{"compound": "CoAsS", "space_group": "Pca21", "system": "neutral S vacancy", "method": "DFT-r2SCAN", "total magnetic moment difference (cell with one vacancy minus perfect cell) [μ_B]": 0.00}
{"compound": "ZnAl2Te4", "space_group": "I-4", "method": "DFT-HSE06", "valence-band N_v*K* at the HSE06 level": 1.4, "hole mass m_h along the lowest-mass direction with the HSE06 hybrid functional [m_0]": 0.65, "HSE06 hole effective mass along the heaviest direction [m_0]": 0.68, "minimum vertical separation between the two highest valence bands near the VBM (HSE06) [eV]": 0.02, "assured hole Fermi surface complexity factor (HSE06)": 1.4, "assured hole density-of-states effective mass (HSE06) [m_0]": 0.83}
{"compound": "In(TeO3)F", "space_group": "No. 11", "system": "(001) facet", "method": "DFT-r2SCAN", "E_surf [J/m²]": 0.56}
{"compound": "Pr2Zn2I", "space_group": "No. 194", "method": "r²SCAN+rVV10", "remark": "4f levels left out", "calculated band gap [eV]": 0.00}
{"compound": "Ba2SrIr", "space_group": "No. 71", "method": "r²SCAN+rVV10", "bulk modulus K [GPa]": 15}
{"compound": "zinc-blende beryllium polonide", "system": "(110) facet", "method": "G0W0 from r²SCAN, with the vacuum from r²SCAN", "EA (G0W0) [eV]": 3.03, "G₀W₀ ionization energy (IE) of the lowest-energy facet [eV]": 5.70}
{"compound": "Lu3TaO7", "space_group": "No. 20", "method": "PBE0", "calculated E_g (direct) [eV]": 6.06, "calculated E_g (with SOC) [eV]": 5.83, "density [g/cc]": 9.62, "energy relative to the most stable decomposition products [meV per atom]": 10}
{"compound": "ErPSe4", "space_group": "No. 2", "method": "r²SCAN+D4", "volume per atom [A^3/atom]": 26.9}
{"compound": "La2Ti2O7", "space_group": "Cmc21", "method": "DFT-r2SCAN", "separation between the self-trapped electron level and the bottom of the conduction band [eV]": 1.02, "electron self-trapping energy [eV]": 0.31, "depth of the self-trapped electron level on Ti [eV]": 1.02}
{"compound": "Al2Se2S", "space_group": "No. 44", "method": "r²SCAN+rVV10", "volume per atom [A^3/atom]": 23.8}
{"compound": "Ag3BiTe4", "space_group": "No. 12", "system": "neutral bismuth vacancy defect (VBi), in the bismuth-rich limit", "method": "r²SCAN+rVV10", "formation enthalpy [eV]": 1.55}
{"compound": "Y3Zr2N4", "space_group": "No. 12", "system": "(201) facet", "method": "DFT-r2SCAN", "WF [eV]": 2.80}
{"compound": "Fe13Si3", "space_group": "No. 221", "system": "(211) facet", "method": "DFT-r2SCAN", "E_surf [J/m²]": 2.43}
{"compound": "ordered TiGe0.25Si1.75", "space_group": "No. 24", "system": "(211) facet", "method": "DFT-r2SCAN", "E_surf [J/m²]": 1.86}
{"compound": "Zr31InGa16", "space_group": "No. 42", "method": "DFT-r2SCAN", "volume per atom [A^3/atom]": 20.4}
{"compound": "pilsenite (Bi4Te3)", "method": "vdW-DF-cx", "volume per atom [A^3/atom]": 33.8, "measured": "volume 34.22 Å³/atom (diffraction)"}
{"compound": "lithium metaantimonate", "space_group": "No. 148", "method": "DFT-r2SCAN", "shear modulus [GPa]": 27, "Young's modulus E [GPa]": 72}
{"compound": "Pt3Cd2", "space_group": "No. 83", "method": "DFT-r2SCAN", "volume per atom [A^3/atom]": 16.6}
{"compound": "cuprous telluride", "space_group": "No. 12", "method": "r²SCAN+rVV10", "density [g/cc]": 7.53, "energy relative to the most stable decomposition products [meV per atom]": 12, "atomisation energy per atom [eV atom⁻¹]": 3.64, "density of states at the Fermi level [per eV per atom]": 0.23, "measured": "Cu2Te (phase not stated): density 7.27 g/cm³, cohesive energy 3.18 eV per atom (heats of formation)"}
{"compound": "lutetium hafnate pyrochlore", "method": "r²SCAN+rVV10", "net spin moment [μB per atom]": 0.00}
{"compound": "HfZr5C2N4", "space_group": "No. 12", "system": "ISPIN = 1", "method": "DFT-r2SCAN", "density [g/cc]": 8.02, "atomisation energy per atom [eV atom⁻¹]": 7.44, "density of states at the Fermi level [per eV per atom]": 0.242}
{"compound": "GeSiS3", "space_group": "No. 14", "method": "r²SCAN+D4", "bulk modulus K [GPa]": 19}
{"compound": "Sc2TiIr5B2", "space_group": "P4/mbm", "system": "(311) surface", "method": "DFT-r2SCAN", "E_surf [J/m²]": 2.32}
{"compound": "MgZr(BO3)2", "space_group": "No. 148", "method": "DFT-HSE06", "calculated band gap [eV]": 6.08}